| Crystal | Space group | Case | Method | Volume per atom [A^3/atom] | measured |
|---|---|---|---|---|---|
| NaCu₃S₂ | No. 166 | - | PET-OMAD-S (machine-learned potential) | 16 | - |
| bcc W | - | -1.5% [110] uniaxial strain | DFT (LDA) | 15 | unstrained W (Im-3m): volume 15.85 Å³/atom (298 K, diffraction) |
| Sr₂HfIrO₆ | No. 12 | - | DFT-r2SCAN | 13 | - |
| Cu3Au-type Mn₃Ge | - | - | PET-OMat-S (machine-learned potential) | 12 | - |